Computed values

## Zr<sub>2</sub>Pb<sub>2</sub>SSe<sub>5</sub> (Amm2)
PBE results
calculated smallest direct gap: 0.260 eV

## CuH (P6<sub>3</sub>mc), -2% biaxial strain in the (10-10) plane
GW (G₀W₀@PBEsol) results
calculated smallest direct gap: 1.623 eV

## ZrO2 (Pca21)
HSE06@PBE results
calculated smallest direct gap: 6.060 eV
expt.: ZrO2 (monoclinic, P21/c): smallest direct gap 5.3 eV (electron energy loss spectroscopy)

## MgTe (Fm-3m)
HSE06@PBE results
calculated smallest direct gap: 3.109 eV
expt.: MgTe (F-43m): band gap 3.5 eV (quoted in the Experimental column of Table 1)

## Hf<sub>4</sub>Sr<sub>2</sub>PbBaO<sub>12</sub> (I4/mmm)
PBE results
calculated smallest direct gap: 3.733 eV

## fluorite MgF2 (Fm-3m)
GW (G₀W₀@PBE) results
calculated smallest direct gap: 10.74 eV
expt.: MgF2 (P42/mnm): optical gap 11.8 eV (single crystal, approximate one-photon absorption edge)

## BaSeO<sub>4</sub> (F-43m)
HSE06@PBE results
calculated smallest direct gap: 5.272 eV

## wurtzite AlN (P6<sub>3</sub>mc), +1% uniaxial strain along [0001]
GW (G₀W₀@PBEsol) results
calculated smallest direct gap: 5.755 eV
expt.: unstrained AlN (wurtzite, P63mc): band gap 6.1 eV (0 K)